Simulation summary

With GGA-PBEsol, we obtain for V2W3 (C2/m) a volume of 14.6 A^3/atom.
In the lab, unstrained SiC (P3m1) shows a volume of 10.34 Å³/atom (diffraction). With GGA-PBEsol, we obtain for 39R-silicon carbide (R3m) (+3% biaxial strain parallel to (0001)) a volume of 10.9 A^3/atom.
When AuMnSb (F-43m) is measured, the volume is 21.58 Å³/atom (diffraction). Calculations on AuMnSb (I-4m2) with GGA-PBEsol yield a volume of 21.1 A^3/atom.
With GGA-PBE, we obtain for K2SnF6 (potassium hexafluorostannate) (P-3m1) a volume of 16.6 A^3/atom.
In experiments on unstrained LuIn3 (Pm-3m), the volume is 23.59 Å³/atom (diffraction). Calculations on LuIn3 (Pm-3m) (-1.2% biaxial strain parallel to (001)) with PBE+D3 yield a volume of 23.5 A^3/atom.
Calculations on BiGaN2 (R-3m) with GGA-PBE yield a volume of 13.3 A^3/atom.
Calculations on Ti2TaNbAl12 (Pmmm) (under uniaxial strain of -1% in the [100] direction) with GGA-PBEsol yield a volume of 15.5 A^3/atom.
Calculations on HgAl2CSi (P3m1) (at 3 GPa) with PET-MAD-S 1.6 (machine-learned potential) yield a volume of 16.6 A^3/atom.
With r²SCAN, we obtain for ordered In0.25Al0.75N (Cm) a volume of 11.6 A^3/atom.
Calculations on Mo2Si5C7 (R3m) (under 8 GPa pressure) with SevenNet-l3i5 (machine-learned potential) yield a volume of 10.8 A^3/atom.
Experimentally, AgCl (Fm-3m) has a volume of 21.33 Å³/atom (diffraction). Calculations on AgCl (P63/mmc) with GFN1-xTB (tight binding) yield a volume of 25.9 A^3/atom.
In the lab, InN (P63mc) shows a volume of 15.39 Å³/atom (diffraction). With PET-MAD-S 1.6 (machine-learned potential), we obtain for rock-salt InN (Fm-3m) a volume of 12.6 A^3/atom.